First-principles data

Compound & Symmetry & System & Theory & Remark & Result & experiment \\
\hline
zincblende cadmium(II) sulfide & F$\bar{4}$3m & - & AM05 & - & elastic stiffness coefficient c$_{33}$ 72.4 GPa; elastic stiffness coefficient c$_{44}$ 27.7 GPa; elastic stiffness coefficient c$_{66}$ 27.7 GPa & - \\
niobium triselenide & P2$_1$/m & - & DFT-LDA & - & V/N 20 Å3/atom & volume = 21.30 Å³/atom (diffraction) \\
BaPd(IO$_3$)$_4$ & P1 & based on the r2SCAN crystal structure & G₀W₀@r2SCAN & - & calculated direct band gap 4.17 eV & band gap = 1.97 eV (UV-vis diffuse reflectance) \\
monoclinic double perovskite Sr$_2$YbNbO$_6$ & - & - & r2SCAN+rVV10 & - & binding energy per atom relative to free atoms 6.36 eV/atom & - \\
KYbW & C2/c & - & GGA-PBEsol & without LO-TO splitting & top zone-centre optical mode 912 cm^-1 & - \\
BaCuTeF & P4/nmm & - & r²SCAN & - & a 4.422 Å; unit cell dimension c 9.415 Å & a = 4.43, c = 9.371 Å (cell quoted from ICSD entry 245624) \\
V$_2$CAs MAX phase & - & - & r2SCAN+rVV10 & - & v$_L$ 7.70 km s⁻¹; transverse sound velocity 4.45 km s⁻¹; T$_D$ 644 K & Debye temperature = 444 K (211 MAX phase, calorimetric) \\
rock-salt HfC & Fm-3m & - & PBEsol, at 300 K with vibrations, on the crystal relaxed again in that & - & V/N 12 Å3/atom & - \\
thorium oxide selenide & P4/nmm & - & PBE0 & - & V/N 19 Å3/atom & volume = 19.10 Å³/atom (diffraction) \\
chalcopyrite copper indium ditelluride & - & - & revPBE+D3 & - & V/N 29 Å3/atom & volume = 29.33 Å³/atom (diffraction) \\
erbium cadmium sulfide Er$_2$CdS$_4$ & Fd$\bar{3}$m & - & r2SCAN+D3 & - & V/N 24 Å3/atom & volume = 24.42 Å³/atom (diffraction) \\
α-NiS & P63/mmc & - & PBE+U & - & V/N 15 Å3/atom & volume = 13.71 Å³/atom (300 K, diffraction) \\